Simulation summary

According to r2SCAN+rVV10, MgBe3S2Te2 (space group R3m) (remark: doubtful: it includes the strain energy of another functional's geometry) has a ΔE<sub>f</sub> of -0.76 eV/atom.

At the GGA-PBEsol level, NaScOsH<sub>6</sub> (space group F-43m, cubic) (P = 8 GPa) (remark: without LO-TO splitting) shows a highest optical phonon frequency at Γ of 2024 1/cm.

At the HISS level, CsMgSbBr<sub>6</sub> (space group P312, trigonal) shows a calculated lowest direct band-gap energy E<sub>dir</sub> of 4.153 eV.

According to GAM, Ta<sub>2</sub>GaC (space group R3m, rhombohedral) has a ΔE<sub>f</sub> of -0.36 eV/atom.

According to r2SCAN+rVV10, Bi<sub>2</sub>P<sub>2</sub>Te<sub>4</sub>I<sub>3</sub>Br (space group Cm, monoclinic) has a calculated bandgap energy of 0.73 eV.

At the EAM (force field) level, FePd<sub>3</sub> (space group I4/mmm, tetragonal) shows a minimum optical phonon frequency ω<sub>min</sub> at the Γ point (imaginary modes negative) of 137.7 1/cm.

According to HISS, YCuIn (space group P-62m, hexagonal) has a calculated bandgap energy of 0.00 eV.

At the MACE-MPA-0 (machine-learned potential) level, Sc<sub>2</sub>HfN<sub>3</sub> (space group Immm, orthorhombic) (remark: without LO-TO splitting) shows a highest optical phonon frequency at Γ of 546 1/cm.

According to r²SCAN, L12 TiPt<sub>3</sub> has an a of 3.921 Å, a theoretical density of 17.44 g/cm^3, an avg. NN distance r<sub>NN</sub> of 2.772 Å and a Ti–neighbour distance averaged over the 12 closest atoms of 2.772 Å. Experiment gives TiPt3 (Pm-3m) a = 3.898 Å (L1_2, 298 K).

According to HSE06, Li2SiO3 (space group Cc) has a calculated lowest direct band-gap energy E<sub>dir</sub> of 7.273 eV.

At the r2SCAN+rVV10 level, Sc<sub>2</sub>In<sub>2</sub>N (space group R-3m, rhombohedral) shows a volume of 18.8 Å³/atom.

At the evGW@r2SCAN level, BaTa2As2O11 (space group R-3m) (-1.2% biaxial strain in the (11-20) plane) shows a calculated lowest direct band-gap energy E<sub>dir</sub> of 5.686 eV.

At the SOGGA level, L12 HfIr<sub>3</sub> shows a volume of 14.9 Å³/atom. When HfIr3 (Pm-3m) is measured, the volume is 15.23 Å³/atom (diffraction).

According to HSE06, Cs<sub>2</sub>KRbSe<sub>2</sub> (space group P-4m2, tetragonal) has a calculated bandgap energy of 2.60 eV.

At the GGA-PBEsol level, Li<sub>3</sub>IrO<sub>4</sub> (space group Cmmm, orthorhombic) (remark: not the ground state) shows a magnetic moment of 0.23 μB/atom.

At the HSE06 level, Zn<sub>3</sub>S<sub>2</sub>Se (space group R3m, rhombohedral) (+1.5% equibiaxial strain in (0001)) shows a calculated bandgap energy of 2.76 eV.

At the optPBE-vdW level, 1T-niobium diselenide (-0.75% strain applied along the [1-100] axis) shows a DOS within ~0.2 eV of E<sub>F</sub> of 0.634 states/eV per atom, an average v<sub>F</sub> of 4.308 10⁵ m/s, an energy relative to the unstrained structure of 0.445 meV/atom and a uniaxial stress σ (positive in tension) of -0.806 GPa.

At the r²SCAN level, CsScS<sub>2</sub> (space group R-3m, rhombohedral) shows a ΔE<sub>f</sub> of -2.00 eV/atom.

At the PET-OMat-S (machine-learned potential) level, LaAgGa<sub>2</sub>Al (space group I-4m2, tetragonal) shows a minimum optical phonon frequency ω<sub>min</sub> at the Γ point (imaginary modes negative) of 58.38 1/cm.

According to GGA-PBEsol, MgHgZn3S3Te2 (space group Cm) has a calculated lowest direct band-gap energy E<sub>dir</sub> of 0.613 eV.

At the GGA-PBEsol level, Rh<sub>2</sub>CdIn<sub>3</sub> (space group Fmmm, orthorhombic) shows a minimum optical phonon frequency ω<sub>min</sub> at the Γ point (imaginary modes negative) of 23.49 1/cm.

According to MACE-MPA-0 (machine-learned potential), TiRuO<sub>3</sub> (space group R-3, rhombohedral) (remark: doubtful: it relaxed to a cell whose proportions differ from the given one's by over 8%) has a C<sub>44</sub> of 55.32 GPa, an isotropic Poisson ratio (VRH) of 0.414, a longitudinal acoustic velocity (polycrystalline average) of 6.238 km s⁻¹, an isotropic aggregate V<sub>S</sub> of 2.393 km s⁻¹ and a Debye temperature from elastic wave velocities of 367.1 K.

According to OFR2, Li<sub>3</sub>CoO<sub>4</sub> (space group Cmmm, orthorhombic) (keeping the Li<sub>3</sub>IrO<sub>4</sub> lattice) has a maximum spin magnetic moment on a single atom of 1.205 Bohr magnetons.

At the r2SCAN+rVV10 level, MgMoSe<sub>4</sub> (space group C2/c, monoclinic) (under biaxial strain of +3% in the (010) plane, other dimensions fixed) (remark: without LO-TO splitting) shows a highest optical phonon frequency at Γ of 336 1/cm.

At the HSE06+D3(BJ) level, InGa<sub>7</sub>Se<sub>6</sub>S<sub>2</sub> (space group P3m1, trigonal) (+1% strain applied along the [11-20] axis) shows a calculated bandgap energy of 1.67 eV.

At the GGA-PBEsol level, MgHgS<sub>2</sub> (space group P-4m2, tetragonal) shows a longitudinal acoustic velocity (polycrystalline average) of 4.007 km s⁻¹, an isotropic aggregate V<sub>S</sub> of 1.819 km s⁻¹ and a Debye temperature from elastic wave velocities of 212.2 K.

At the SevenNet-0 (machine-learned potential) level, Ta<sub>2</sub>WSi<sub>6</sub> (space group C222, orthorhombic) shows a volume of 14.3 Å³/atom.

According to r²SCAN, In<sub>7</sub>P<sub>3</sub>As<sub>4</sub> (space group R3m, rhombohedral) has an electron effective mass of 0.03 m_0.

According to r²SCAN, AgCuZnSiSe4 (space group I-4) (-1% biaxial strain in the (100) plane) (remark: without LO-TO splitting) has a highest optical phonon frequency at Γ of 400 1/cm.

According to WC, Sn<sub>2</sub>Ge<sub>3</sub>Se<sub>6</sub> (space group C2, monoclinic) has a DOS within ~0.4 eV of E<sub>F</sub> of 0.377 states/eV per atom.

According to PET-OMAD-S (machine-learned potential), Ba<sub>4</sub>Te<sub>3</sub>O (space group Pm-3m, cubic) has a Debye temperature from elastic wave velocities of 190.9 K.

At the MS0 level, InGa<sub>6</sub>P<sub>7</sub> (space group Imm2, orthorhombic) (remark: doubtful: it includes the strain energy of another functional's geometry) shows a ΔE<sub>f</sub> of -0.40 eV/atom.